Calculated properties

Q: What does GGA-PBEsol give for NiCuAl [P3m1]?
A: The density of states within about 0.2 eV of the Fermi energy is 0.532 states/eV per atom, the avg. Fermi velocity v<sub>F</sub> is 4.927 10⁵ m/s, the isotropic shear modulus μ (Hill approximation) is 58.52 GPa, the Hill-averaged Young's modulus is 155.4 GPa, the c<sub>11</sub> is 230.3 GPa and the c<sub>12</sub> is 107.0 GPa.

Q: What does PBE+D3(BJ)+SOC give for cubic perovskite cesium calcium bromide [Pm-3m]?
A: The hole effective mass (harmonic mean over directions) is 1.320 m0.

Task: estimate the GGA-PBEsol result for ordered Hf<sub>0.5</sub>Zr<sub>0.5</sub>N [P-6m2].
Answer: volume per atom 12 Å^3/atom

Task: estimate the r²SCAN result for dolomite (CaMgC<sub>2</sub>O<sub>6</sub>) (-1% biaxial strain in the (0001) plane).
Answer: calculated direct band gap 6.112 eV

Task: estimate the GGA-PBEsol result for rock-salt barium sulfide [Fm-3m] (at 0.5 GPa).
Answer: birefringence (n<sub>e</sub> − n<sub>o</sub>) 0.000

Q: What does HSE06@PBE give for antifluorite sodium sulphide [Fm-3m]?
A: The calculated energy band gap is 3.5 eV.

Q: What does GGA-PBEsol give for B2 CaCd [Pm-3m]?
A: The volume per atom is 27 Å^3/atom.

Task: estimate the GGA-PBE result for ordered Hg<sub>0.5</sub>Zn<sub>0.5</sub>S<sub>0.5</sub>Se<sub>0.5</sub> [R3m].
Answer: calculated energy band gap 0.0 eV

Q: What does r²SCAN give for bcc niobium (-3% uniaxial strain along [110])?
A: The volume per atom is 18 Å^3/atom.
When unstrained Nb (Im-3m) is measured, the volume is 17.98 Å³/atom (diffraction).

Q: What does PET-OMAD-S (machine-learned potential) give for FeSi-type OsSi [P213]?
A: The volume per atom is 13 Å^3/atom.
In the lab, OsSi (P213) shows a volume of 13.22 Å³/atom (diffraction).

Q: What does r²SCAN give for kotulskite (PdTe) [P63/mmc]?
A: The resistivity–mean free path product in the basal plane is 13.21 10⁻¹⁶ Ω m² and the out-of-plane (c-axis) ρλ product is 7.362 10⁻¹⁶ Ω m².

Q: What does SevenNet-0 (machine-learned potential) give for NaNCO [R3m]?
A: The volume per atom is 15 Å^3/atom.
In experiments on NaNCO (R3m), the volume is 13.93 Å³/atom (diffraction).